Simulation summary

BEEF-vdW gives hcp cobalt a polycrystalline shear modulus G of 97.2 GPa, an E$_{iso}$ of 251 GPa, a Poisson coefficient ν in the isotropic approximation of 0.289, an elastic stiffness c11 of 334 GPa, an elastic stiffness c12 of 160 GPa and an elastic stiffness c13 of 104 GPa. When Co (P63/mmc) is measured, the shear modulus is 76.3 GPa, the Young's modulus is 211 GPa (modulus in tension), the Poisson's ratio is 0.31 (polycrystal, 295 K), the C11 is 307.1 GPa (single crystal, 300 K), the C12 is 165 GPa (hcp, single crystal, 298 K, adiabatic) and the C13 is 102.7 GPa.
rev-vdW-DF2 predicts that Ba$_{2}$YCu$_{3}$O$_{7}$ (Y-123) (space group Pmmm, orthorhombic) has a polycrystalline shear modulus G of 59.7 GPa, an E$_{iso}$ of 154 GPa, a Poisson coefficient ν in the isotropic approximation of 0.291, an elastic stiffness c11 of 226 GPa, an elastic stiffness c12 of 123 GPa and an elastic stiffness c13 of 69.4 GPa. In experiments on it, the shear modulus is 63.1 GPa (corrected for porosity, extrapolated to 0 K, by ultrasonic pulse-echo measurement, on a polycrystal), the Young's modulus is 157.9 GPa (powder, 0 K, ultrasonic pulse-echo) and the Poisson's ratio is 0.163 (4.2% porosity).